Ga4InAlN6 (space group Cmm2) by GGA-PBEsol (remark: doubtful: it includes the strain energy of another functional's geometry) -> formation energy -0.21 eV atom⁻¹
1T-SnSe2 (space group P-3m1), sheet, 3 layers by PBE+D3(BJ) -> E_vac − E_CBM 5.26 eV [observed: SnSe2 (P-3m1): electron affinity 5.18 eV (n-type)]
tungstenite (tungsten(IV) sulfide) (space group P63/mmc), As_S defect, 1 in every 16 substituted by rev-vdW-DF2 -> substitutional energy 2.21 eV
W3S5Te, neutral W vacancy (next to 6 S) in a sheet, 27-atom cell by GGA-PBEsol (remark: doubtful: the moment doesn't fit the electron count, so bands are partly filled on this k-mesh) -> total spin moment ms of the cell 1.778 Bohr magnetons, maximum local spin moment 0.148 Bohr magnetons
FeMnTe2 (space group P-3m1) by DFT-LDA (remark: doubtful) -> DOS within ~0.2 eV of EF 0.635 states/eV per atom, spin polarization ratio near the Fermi energy 3.14 %
MnCoAlSi (space group F-43m) by WC (remark: doubtful) -> DOS within ~0.4 eV of EF 0.690 states/eV per atom
ordered Sc0.6In0.4N (space group C2/m), (100) face, 18.4 Å thin film by r2SCAN meta-GGA -> VBM depth below vacuum 5.18 eV
Pb2SeSO6 (space group Pm) by WC (remark: doubtful: it includes the strain energy of another functional's geometry) -> alloy formation enthalpy from the P21/m parent compounds PbSO3 and PbSeO3 0.020 meV per atom
NbCrS4 (space group P-6m2), Co_Cr defect, 1 in every 4 substituted by rVV10 -> a 3.287 angstrom, lattice parameter c 11.94 angstrom, average distance from the dopant site to its 6 nearest neighbors 2.333 angstrom
SnPb3 (space group P3m1) by PET-OMAD-S (machine-learned potential) -> average volume per atom 39.7 Å^3/atom
rutile hafnium(IV) oxide (space group P42/mnm) by r2SCAN meta-GGA -> average volume per atom 12.4 Å^3/atom [observed: HfO2 (P21/c): volume 11.53 Å³/atom (diffraction)]
Sr4As2O (space group I4/mmm), (100) face, 12.2 Å thin film by PBE+D4 -> calculated VBM–CBM gap 0.00 eV